First-principles data

1. orthorhombic erbium iron oxide (ErFeO$_3$) (Pnma): PBE+U formation enthalpy -2.91 eV atom⁻¹ [expt.: formation enthalpy = -1400 kJ/mol (298.15 K, solid-state electrochemical cells and DSC)]
2. monoclinic ordered PbS$_{0.75}$Se$_{0.25}$ (P2/c): SevenNet-l3i5 (machine-learned potential) S-wave velocity of the polycrystalline material 1.773 km/s, Debye temperature from elastic constants 194.5 K
3. CdNiTiTe4, sheet: GGA-PBEsol net spin moment 0.00 μB per atom
4. monoclinic Mg$_2$SnGeO$_4$ (Cm): PBE0@PBE theoretical band-gap energy 3.56 eV